- monoclinic Ag$_2$HfS$_3$ (No. 15): HSE06 hybrid DFT calculated VBM–CBM gap 1.25 eV
- cubic HoIr (No. 221): DFT (PBE) ΔH$_f$ -0.84 eV atom⁻¹; vs experiment: formation enthalpy = -161 kJ/mol (298 K, high temperature calorimetry)
- tetragonal LaMn$_2$Ge$_2$ (No. 139): r2SCAN meta-GGA largest local moment 3.72 μ_B, magnetisation μ$_{0M}$ 0.00 T, magnitude of the spin polarization at the Fermi level 0.0 %, energetic preference for ferromagnetism over the lowest-lying alternative ordering -113 meV per magnetic atom; vs experiment: ordered moment = 3.13 μB (for Mn, roughly, the total of in-plane spiral and ferromagnetic components, at 28 K, by neutron diffraction, on a powder), net moment = 0.624 μB/atom (roughly, the net moment of a noncollinear order, at 10 K, by SQUID magnetometry, on a single crystal)
- triclinic Hg$_5$Al$_2$I$_2$Cl$_6$ (No. 2): r²SCAN+D4 ΔH$_f$ -1.02 eV atom⁻¹
- rhombohedral CoReO4Br (R3m): r2SCAN meta-GGA density 4.49 g/cm³, E$_{hull}$ (compound itself excluded from the hull) 45 meV per atom, E$_{coh}$ 4.97 eV atom⁻¹
- hexagonal RbBrCl$_2$ (No. 180): r2SCAN meta-GGA mean atomic volume 61.5 Å3/atom
- LiBaSb (P-6m2): HSEsol ΔH$_f$ -1.10 eV atom⁻¹
- monoclinic RbPb (No. 15): r2SCAN meta-GGA density 5.28 g/cm³, E$_{hull}$ (compound itself excluded from the hull) 15 meV per atom, E$_{coh}$ 2.13 eV atom⁻¹